DFT results

wurtzite InN, at 3 GPa | DFT-r2SCAN | average volume per atom: 15.3 Å^3/atom [experiment: InN (P63mc) at ambient pressure: volume 15.39 Å³/atom (diffraction)]
hexagonal In2NP (P-6m2, hexagonal) | rVV10 (remark: doubtful) | N(E) within ~0.2 eV of E_F: 0.240 states/eV per atom
monoclinic ordered Mg0.25Hg0.75Te (Pm, monoclinic) | DFT-r2SCAN | average volume per atom: 35.1 Å^3/atom
tetragonal In2Te4Zn (I-4, tetragonal), +1.6% biaxial strain parallel to (001) | DFT-PBE | ε_⊥ (normal to the (001) plane): -1.504 %
orthorhombic GeSeTe5V3 (Fmm2, orthorhombic) | DFT-PBE | longest Ge bond length in the first coordination shell: 3.030 Å
monoclinic ordered WS1.75Se0.25 (Pm, monoclinic) | MACE-MPA-0+D3(BJ) (machine-learned potential) | average volume per atom: 18.2 Å^3/atom
orthorhombic O2Si (Ima2, orthorhombic) | DFT-PBE | m_e*: 1.23 m_e [experiment: O2Si (amorphous): electron mass 0.5 m_e (film, tunnelling effective mass, thermally grown thin oxide, Fowler-Nordheim tunnelling)]
CaAl2HfO6 (Imm2) | HSE06@PBE | calculated energy gap: 6.05 eV
tetragonal AgBaNiP2 (I-4m2, tetragonal) | DFT-PBEsol | average volume per atom: 19.5 Å^3/atom
Ti2CS2 (I4/mmm) | r2SCAN+rVV10 | lowest Γ-point phonon frequency excluding acoustic modes (imaginary reported as negative): 159.2 cm⁻¹
monoclinic Ga2N7Sc5 (C2/m, monoclinic), same cell size and shape as Sc5Al2N7 | DFT-PBEsol | calculated smallest direct gap: 1.145 eV
willemite-II Si3N4 (I-43d), +3% biaxial strain in the (001) plane | PET-OMAD-S+D3(BJ) (machine-learned potential) | energy relative to the unstrained structure: 18.42 meV/atom | direction-averaged in-plane stress σ_ip (positive for tension): 10.18 GPa
Cd5S2SeTe2 (I-4m2) | DFT-PBE | density: 5.205 g/cc | mean nearest-neighbour (NN) spacing: 2.684 Å | lattice parameter a: 4.442 Å | unit cell dimension c: 31.06 Å | mean Cd-site bond distance (CN = 4): 2.714 Å
CoRuNi2Ge4 (Pm) | MACE-MPA-0 (machine-learned potential) | E_f: -0.27 eV per atom
ReO3-type O3W, -3% [110] uniaxial strain | revPBE | calculated energy gap: 0.66 eV [experiment: unstrained O3W (phase not stated): band gap 2.8 eV (orthorhombic)]
Mg4GeSiO8 (P3m1) | HSE06@PBE | calculated energy gap: 5.82 eV